DFT results

Crystal & Space group & System & Functional & Remark & Result & observed \\
\hline
Al$_2$B$_4$N$_5$As & R3, #146 & $\mathrm{Zn_{Al}}$ center (site 2 of 2), 1 in every 8 substituted & GGA-PBEsol & - & cell spin magnetic moment 1 Bohr magnetons; maximum site-projected spin moment 0.120 Bohr magnetons & - \\
rhombohedral indium(II) selenide & - & $\mathrm{Ir_{In}}$ center (site 2 of 2), 1 in every 14 substituted & r2SCAN+rVV10 & - & lattice constant a 4.019 angstrom; lattice parameter c 24.96 angstrom; average distance from the dopant site to its 4 nearest neighbors 2.466 angstrom; volumetric strain based on volume per atom -1.133 % & - \\
WAl$_3$ & C2/m, #12 & - & HSE & - & DOS within ~0.4 eV of E$_F$ 0.113 states/eV per atom & - \\
ScPd$_5$S & P4/mmm, #123 & - & rev-vdW-DF2 & - & DOS within ~0.4 eV of E$_F$ 0.430 states/eV per atom & - \\
Mg2Si & Fm-3m & Zr substituting for Mg, 1 in 32 & r²SCAN & doubtful & average distance from the dopant site to its 4 nearest neighbors 2.705 angstrom & - \\
potassium bismuth disulfide & P$\bar{3}$m1, #164 & - & HSE & - & calculated band-gap energy 1.92 eV & KBiS2 (R-3m): optical gap 1.55 eV (at room temperature, by diffuse reflectance, on a powder) \\
Cs$_2$PdH$_4$ & P4$_2$/mnm, #136 & $\mathrm{Vac_{H}}$[0] center (site 2 of 2), relative to the pure elements, supercell of 28 atoms & LDA & doubtful: it includes the strain energy of another functional's geometry & E$_{form}$ 1.46 eV & - \\
MgC2 & P42/mnm & (100) surface, 3.9 Å film & LDA & - & E$_{vac}$ − E$_{VBM}$ 6.71 eV & - \\
wolframite-type magnesium molybdate & P2/c, #13 & $\mathrm{Ga_{Mo}}$ center, 1 in every 4 substituted & r²SCAN & - & substitution energy 7.43 eV & - \\
hexagonal Ti₂PtAgAl₂ & P6̄m2, no. 187 & - & EAM (force field) & - & arithmetic mean of the Voigt and Reuss shear moduli 25.24 GPa; isotropic Young's modulus in the Voigt–Reuss–Hill (VRH) scheme 69.70 GPa; elastic stiffness coefficient c$_{11}$ 151.4 GPa; elastic stiffness coefficient c$_{12}$ 90.69 GPa; elastic stiffness coefficient c$_{13}$ 55.19 GPa; elastic stiffness coefficient c$_{33}$ 172.0 GPa & - \\
AuSn$_2$Sb & R3m, #160 & $\mathrm{Sn_{i}}$[0] center, 28-atom supercell & HSE & doubtful: the cell, or its vacuum, may be too small for this result & DOS within ~0.4 eV of E$_F$ 0.385 states/eV per atom & - \\
MnPdGa$_2$ (110) & P4/mmm, #123 & 5.9 Å thick film & r²SCAN & - & vacuum work function 4.65 eV & - \\
MgLaNO & Pca2$_1$, #29 & $\mathrm{Bi_{Mg}}$ center, 1 in every 8 substituted & AM05 & - & calculated maximum gap around the Fermi energy 1.221 eV; calculated energy separation between the highest filled and lowest empty states 0.000 eV & - \\
Hf$_3$N$_2$O$_3$ & Cm, #8 & $\mathrm{Se_{N}}$ center (site 1 of 4), 1 in every 8 substituted & r²SCAN & - & cell spin magnetic moment 0.998 Bohr magnetons; maximum site-projected spin moment 0.163 Bohr magnetons & - \\
Sr$_3$Pd$_8$Au & C2/m, #12 & $\mathrm{Pd_{Sr}}$[0] center (16-fold site), relative to the pure elements, supercell of 36 atoms & GAM & doubtful: it includes the strain energy of another functional's geometry & E$_{form}$ 1.27 eV & - \\
Na$_2$LiPSe$_4$ & I$\bar{4}$, #82 & - & r2SCAN+D3(BJ) & - & harmonic average of the effective mass of holes over crystal directions 0.970 m0 & - \\
Mg$_3$IrCu (100) & Cmcm, #63 & 4.4 Å thick film & GGA-PBEsol & - & vacuum work function 3.46 eV & - \\
Fe4CoSi & P4/mmm & (110) surface, 7.9 Å film & MACE-MPA-0 (machine-learned potential) & - & surface energy per unit area 2.22 J m⁻² & - \\
Ta$_{11}$Nb (010) & Cmmm, #65 & 7.0 Å thick film & GGA-PBEsol & - & DOS within ~0.2 eV of E$_F$ 1.353 states/eV per atom & - \\
La$_2$Ni$_2$In (100) & P4/mbm, #127 & 3.8 Å thick film & GGA-PBEsol & - & vacuum work function 2.49 eV & - \\
Sc$_2$Co$_3$Ga & P6$_3$/mmc, #194 & - & GGA-PBEsol & doubtful: it relaxed to a cell whose proportions differ from the given one's by over 8% & K$_0$ 151 GPa & - \\
Ta & P63/mmc & (0001) surface, 13.7 Å film & r2SCAN+D3(BJ)+SOC & - & vacuum work function 3.29 eV & Ta (Im-3m): work function 4.19 eV (thermionic) \\
CuIrCl$_6$ & C2/m, #12 & - & r2SCAN+D3(BJ) & - & lattice constant a 6.167 angstrom; length of lattice vector b 10.29 angstrom; lattice parameter c 6.174 angstrom & - \\
PdSeS & P3m1, #156 & $\mathrm{Cl_{S}}$ center, 1 in every 9 substituted & optB88-vdW & - & DOS within ~0.4 eV of E$_F$ 0.400 states/eV per atom & - \\
Ag$_2$In$_5$Sn (010) & Cm, #8 & 4.8 Å thick film & optPBE-vdW & doubtful & DOS within ~0.2 eV of E$_F$ 0.412 states/eV per atom & - \\
TaNbCN & P3m1 & Cl substituting for N (site 3 of 3), 1 in 12 & HSE & - & DOS within ~0.4 eV of E$_F$ 0.287 states/eV per atom & - \\
Sc$_5$Sn$_2$Sb & I4/mcm, #140 & - & r²SCAN & - & lattice constant a 7.651 angstrom; lattice parameter c 12.78 angstrom & - \\
2H-zinc monosulfide & - & $\mathrm{Mo_{Zn}}$ center, 1 in every 18 substituted & GGA-PBEsol & - & substitution energy 3.75 eV & - \\
ZrTiAs2 & P63mc & - & HISS & - & DOS within ~0.4 eV of E$_F$ 0.323 states/eV per atom & - \\
BaPt$_4$In$_6$ & I$\bar{4}$2m, #121 & - & PET-OMat-S (machine-learned potential) & - & cell volume per atom 23.7 Å^3/atom & - \\
anti-NiAs-type niobium(III) nitride & - & $\mathrm{F_{N}}$ center, 1 in every 18 substituted & r²SCAN & - & DOS within ~0.4 eV of E$_F$ 0.207 states/eV per atom & - \\
Ta$_3$WSeTe$_7$ & Cm, #8 & - & r2SCAN+rVV10 & doubtful: the cell's symmetry or starting geometry may have kept it from a lower structure & DOS within ~0.4 eV of E$_F$ 0.540 states/eV per atom & - \\